Simulation summary

Crystal; Symmetry; Case; Method; Remark; Result; measured
CoO3Rb4; P-1, #2; -; r²SCAN; -; net magnetic moment μ 0.4 Bohr magnetons per atom; -
MoSe4W; -; free-standing 2D crystal, +1.6% biaxial strain in its plane; PBE; -; ionization potential 5.3 eV; -
NiAs-type MnSe; P63/mmc, #194; -; SevenNet-l3i5 (machine-learned potential); -; softest optical mode frequency at q = 0 (negative if unstable) 125.8 cm^-1; -
cubic O3PbZr; -; -; PBE; -; calculated E_gap 2.3 eV; -
HfNb2Si4Ti; Pm, #6; +1.5% biaxial strain in the (100) plane, other dimensions held; r²SCAN; -; calculated E_gap 0.0 eV; -
HLiO; P4/nmm, #129; +2% biaxial strain in the (001) plane; LDA; -; mean atomic volume 8 Å³/atom; unstrained HLiO (P4/nmm): volume = 9.08 Å³/atom (diffraction)
TeZn; P63mc, #186; +0.75% uniaxial strain along [11-20]; PBE; -; average electron effective mass 0.09 m₀; unstrained TeZn (F-43m): electron mass = 0.13 m_e
S2SeSn4Te; Pm, #6; +2.4% biaxial strain in the (001) plane, other dimensions held; HSE06@PBE; doubtful: the step to a band edge, which was taken from another method's bands, may not hold here; calculated direct band gap 1.248 eV; -
As2Te3Y4; P-6m2, #187; -; LDA; -; mean atomic volume 29 Å³/atom; -
O6Pb2TiZr; I4mm, #107; -; r²SCAN; -; "density 7.950 g/cm3; average nearest-neighbor distance ⟨dNN⟩ 2.054 angstrom; lattice parameter a 5.693 angstrom; c lattice constant 8.371 angstrom; shortest Pb–X distance (X any atom) 2.546 angstrom"; -
CuS3Sc2Se; P-6m2, #187; -; PBE+D3(BJ); -; net magnetic moment μ 0.1 Bohr magnetons per atom; -
Cu2GaO4Sc; P-3m1, #164; -; RPBE; -; bulk modulus K 125 GPa; -
AlGa3N2P2; Cm, #8; -; r²SCAN; -; "minimum first-shell distance around P 2.247 angstrom; maximum first-shell bond length around phosphorus 2.346 angstrom"; -
BaO6SnZr2; Pmm2, #25; -; LDA; doubtful; mh* (harmonic average over directions) 2.061 m₀; -
CrN3Ti2; Immm, #71; -; PW91; doubtful: it includes the strain energy of another functional's geometry; energy relative to the ordered C2/m structure -11.92 meV per atom; -
Ge3N8Si3; C2, #5; -3% biaxial strain in the (100) plane, other dimensions held; PBEsol; -; "average nearest-neighbor distance ⟨dNN⟩ 1.734 angstrom; minimum first-shell distance around Si 1.705 angstrom; maximum first-shell bond length around silicon 1.732 angstrom"; -